DFT (LDA) gives MoSiC2 (space group P3m1) a density of states N(E) averaged over approximately E_F ± 0.4 eV of 0.345 states/eV per atom.
PBE+D3 gives Sr2CaF6 (11-20) (space group P-3m1) (7.9 Å film) a γ_surf of 0.8 J m⁻².
DFT-PBE gives RuCoAl4 (space group R-3m) a density of states N(E) averaged over approximately E_F ± 0.4 eV of 0.525 states/eV per atom.
DFT-PBEsol predicts that Hf2CN (110) (space group P4/mmm) (6.8 Å film) has a work function φ of 2.9 eV.
DFT (r2SCAN) predicts that EuGa4 (space group I4/mmm) has a magnetization M of 1.4 μB per atom. Experimentally, EuGa4 (I4/mmm) has a saturation moment per atom of 1.38 μB (single crystal, in a saturating field, saturation magnetization).
Stillinger-Weber (force field) predicts that Hg5Se2Te3 (space group Imm2) has an atomic volume of 31 Å³/atom.
RPBE predicts that NiZnGaBi (11-20) (space group P3m1) (8.1 Å film) (remark: doubtful: it includes the strain energy of another functional's geometry) has a γ_surf of 0.5 J m⁻².
DFT-PBEsol predicts that CsMgCl3 (space group P6_3/mmc) has a formation energy per atom of -2.0 eV per atom.